First-principles data

1. SiGeO$_4$(110) [I4$_1$md], 8.6 Å thick: DFT (r2SCAN) VBM depth below vacuum 8.89 eV
2. GaTe, Vac$_{Te}$[0] in a sheet, biaxial strain ε$_∥$ = +2.4%, cell size 36 atoms: hybrid DFT (HSE06) (remark: doubtful) VBM depth below vacuum 5.15 eV
3. ZnSiN$_2$(11$\bar{2}$0) [R$\bar{3}$m], 7.1 Å thick: DFT-PBEsol VBM depth below vacuum 4.60 eV
4. MgZnO2 [P3m1], (11-20) surface, 8.2 Å film: PBE+D3(BJ) VBM depth below vacuum 5.68 eV
5. α-SnO [P4/nmm], atomically thin sheet, 1-layer-thick film: PBE+D3(BJ) VBM depth below vacuum 5.44 eV [measured: SnO (P4/nmm): ionisation energy 4.65 eV (film, p-type, measured in air, photoelectron spectroscopy in air)]
6. NbSeSBr2 [No. 12], 2D form, thickness 1 layer: DFT (r2SCAN) VBM depth below vacuum 5.82 eV
7. GaAlO3 [R-3], (0001) surface, 4.4 Å film: DFT-PBEsol VBM depth below vacuum 5.94 eV
8. gamma-TaNO(001), 6.4 Å thick: DFT-PBE VBM depth below vacuum 6.00 eV
9. HfRe$_2$S$_3$Se$_3$, atomically thin sheet: hybrid DFT (HSE06) (remark: doubtful) VBM depth below vacuum 5.61 eV
10. GaAlN$_2$(010) [Pmc2$_1$], 10.9 Å thick: PBE+D3(BJ) VBM depth below vacuum 5.83 eV
11. BaPbSn$_2$F$_8$, atomically thin sheet: HSE03 VBM depth below vacuum 6.62 eV
12. ScAgP$_2$S$_6$ [P$\bar{3}$1c], atomically thin sheet, layer count 2: PBE+D3(BJ) VBM depth below vacuum 6.10 eV
13. HfZrSe$_6$, atomically thin sheet: WC (remark: doubtful) VBM depth below vacuum 5.16 eV
14. K2NiF4-type Ba$_2$PbO$_4$(001), 19.9 Å thick: DFT-PBEsol VBM depth below vacuum 4.05 eV
15. Ga$_2$AlAs$_3$(010) [Imm2], 12.1 Å thick: DFT (r2SCAN) VBM depth below vacuum 5.37 eV
16. BN [P$\bar{6}$m2], atomically thin sheet, layer count 2: DFT (LDA) (remark: doubtful) VBM depth below vacuum 6.16 eV
17. cesium indium iodide (CsInI2) [No. 164], (10-10) surface, t_film = 13.4 Å: DFT-PBEsol VBM depth below vacuum 5.18 eV
18. Sr$_2$H$_3$I(11$\bar{2}$0) [P$\bar{3}$m1], 4.2 Å thick: DFT (r2SCAN) VBM depth below vacuum 4.79 eV
19. orthorhombic AgInS$_2$(010), 12.3 Å thick: DFT (LDA) VBM depth below vacuum 6.01 eV
20. PdS$_2$(010) [Pbca], 5.6 Å thick: DFT (LDA) VBM depth below vacuum 5.72 eV
21. MgO(110) [Fm$\bar{3}$m], 6.0 Å thick: DFT (r2SCAN) VBM depth below vacuum 4.90 eV [measured: MgO (Fm-3m): ionisation energy 6.7 eV (MIES)]
22. Pb4SnSe5 [R-3m], (11-20) surface, 8.6 Å film: DFT-PBEsol VBM depth below vacuum 4.54 eV
23. alpha-Fe$_2$O$_3$(0001), 8.8 Å thick: DFT (r2SCAN) VBM depth below vacuum 3.64 eV [measured: Fe2O3 (hematite (alpha, corundum type), R-3c): ionisation energy 6.6 eV (film, photoelectron spectroscopy)]
24. stishovite (SiO$_2$) [P4$_2$/mnm], (110) surface plane, 12.0 Å thick: HSE06@PBE VBM depth below vacuum 9.37 eV [measured: SiO2 (amorphous): ionisation energy 9.4 eV]
25. InGaSb2 [P3m1], (11-20) surface, 8.9 Å film: HSEsol VBM depth below vacuum 5.19 eV
26. HfGeO$_4$(001) [I4$_1$/a], 10.6 Å thick: DFT (r2SCAN) VBM depth below vacuum 7.93 eV
27. Zr$_2$SnPtS$_8$ [C2/m], atomically thin sheet, 1-layer-thick film: DFT (LDA) VBM depth below vacuum 6.54 eV
28. diamond (C), (111) surface plane, 10.3 Å thick hydrogen-passivated film: DFT-PBEsol VBM depth below vacuum 3.58 eV
29. MgCdTe$_2$(11$\bar{2}$0) [P3m1], 9.2 Å thick: WC VBM depth below vacuum 5.62 eV
30. BAl$_2$As$_2$Sb(100) [Imm2], 7.8 Å thick: TPSS VBM depth below vacuum 5.27 eV
31. Hf2ZrSe6 [P-31m], sheet, 1 layer: DFT (LDA) VBM depth below vacuum 5.74 eV
32. In$_2$TeSe [P3m1], atomically thin sheet, layer count 2: r2SCAN+D3(BJ) VBM depth below vacuum 5.43 eV